Within r²SCAN, Ti4AlN4 (I4/m) is found to have an incompressibility of 235 GPa.
TiO2(B) (C2/m) (+2.25% shear strain between [001] and [010]) was studied in GFN1-xTB (tight binding) (remark: doubtful), where its conduction-band effective mass equals 2.44 m_0. As measured, unstrained TiO2 (anatase, I41/amd) has an electron mass of 1 m_e (approximate).
Hg4S3Se (P-4m2) was studied in B3PW91, where its calculated direct band gap equals 0.518 eV.
Within GGA-PBEsol, NaBi2S3F (P21/m) is found to have a mean bond length between the Na site and its 8 nearest neighbours of 3.018 Å.
Within HSE, TlAgMnSnCl6 (R3) is found to have a threshold energy for strong absorption (10 per micrometer) of 4.467 eV, an optical reflectance for 589 nm light of 11.67 %, a n at 589 nm of 2.038, a 589 nm extinction coefficient of 0.000, a n at 193 nm of 2.232 and a 193 nm extinction coefficient of 0.791.
K2NaZrOF5 (I4mm) was studied in SevenNet-l3i5 (machine-learned potential), where its lowest q = 0 optical phonon frequency ν_opt (minus sign if imaginary) equals -69.82 cm⁻¹.
HgGaC4N4S4 (I-4) was studied in r²SCAN, where its E_form equals 0.08 eV/atom.
BaPd2O3 (Cmmm) was studied in PET-OMat-S (machine-learned potential), where its atomic volume equals 16.8 Å3/atom.
Within GGA-PBEsol, CuInSeS (C2) (P1 order with 50% unlike pairs) is found to have an incompressibility of 65 GPa.
CsGaTe2 (Ama2) (+0.75% shear, axes [100] and [001]) was studied in HLE17, where its conduction-band effective mass equals 1.15 m_0.
Sr2RuAlO6 (Fm-3m) (+2% (001) biaxial strain) was studied in LDA (remark: not the ground state), where its net magnetic moment μ equals 0.16 μB/atom.
pyrochlore In2Ge2O7 (+2.4% strain applied along the [110] axis) was studied in revM06, where its calculated direct band gap equals 5.197 eV. In experiments on unstrained In2Ge2O7 (C2/m), the band gap is 4.43 eV.
ScCo2Al5 (I4/mmm) was studied in GGA-PBEsol, where its N(E) within ~0.2 eV of EF equals 0.546 states/eV per atom.
Within GGA-PBEsol, EuPd5 (P6/mmm) (-0.5% (0001) biaxial strain) is found to have an atomic volume of 17.6 Å3/atom.
Mo3Al4 (I4/mmm) (on the lattice of Fe3Al4) was studied in PBEsol+DMFT, where its largest screened d-shell local moment in the paramagnetic phase equals 0.283 Bohr magnetons, its max. instantaneous d moment equals 1.740 Bohr magnetons and its m*/m_band equals 1.130.
GeS (Imma) (at p = 3 GPa) was studied in rev-vdW-DF2, where its atomic volume equals 23.8 Å3/atom. Measurements on GeS (Pnma) at ambient pressure find a volume of 20.48 Å³/atom (diffraction).
Within r²SCAN, Hg2ZnSb2 (P3m1) (remark: without LO-TO splitting) is found to have a top zone-centre optical mode of 129 cm⁻¹.
Within DD-r2SCANH, C2H6Br2SSe (P21/c) (at 1.5 GPa) is found to have a calculated direct band gap of 4.083 eV.
ZrWS3Se (Pm) was studied in r2SCAN+rVV10, where its minimum first-shell distance around W equals 2.440 Å and its longest W bond length in the first coordination shell equals 2.558 Å.
YbNi2As2 (I4/mmm) (+2% (100) biaxial strain) was studied in r²SCAN, where its crystallographic density Dx equals 8.962 g/cm3, its average nearest-neighbor distance equals 2.497 Å, its minimum first-shell distance around Ni equals 2.339 Å, its longest Ni bond length in the first coordination shell equals 2.355 Å and its strain along the (100) plane normal equals -1.290 %.
Within HSE, In2AlGaSe6 (P1) is found to have a calculated direct band gap of 2.012 eV.
Within HSE, Cd3Sn2Se2Te3 (C2/m) (-0.75% (001) biaxial strain) is found to have an atomic volume of 27.7 Å3/atom.
Within MACE-MPA-0 (machine-learned potential), NbAs2 (C2/m) (initially C2/m) is found to have an E_form of -0.55 eV/atom.
Y3PBi2 (P-3m1) was studied in SevenNet-0 (machine-learned potential), where its atomic volume equals 28.2 Å3/atom.
Ag4AlGaB2S8 (C2) was studied in r²SCAN, where its E_form equals -0.56 eV/atom.
Ag4Zn5Al (P4/mmm) was studied in r²SCAN (remark: doubtful), where its N(E) within ~0.2 eV of EF equals 0.251 states/eV per atom.
CuCN (R3m) was studied in HSE06+D3 (remark: doubtful: it relaxed to a cell whose proportions differ from the given one's by over 8%), where its C44 equals 0.19 GPa.
Within r²SCAN, AgGe2Te3 (C2/c) (+2% (010) biaxial strain, out-of-plane dimension fixed) is found to have a N(E) within ~0.4 eV of EF of 0.454 states/eV per atom, an elastic strain energy of 7.549 meV atom⁻¹ and a mean in-plane stress (negative in compression) of 2.321 GPa.
W2PtAl3 (R-3m) was studied in GGA-PBEsol, where its N(E) within ~0.2 eV of EF equals 0.508 states/eV per atom.
Within HSE, La2Ru2SnSi (P4mm) is found to have an atomic volume of 23.2 Å3/atom.
Au9CuNi2 (Cmmm) was studied in r²SCAN, where its atomic volume equals 15.8 Å3/atom.
Within r2SCAN+D3(BJ), Zr3PtS8 (P-3m1) is found to have a calculated energy band gap of 0.84 eV.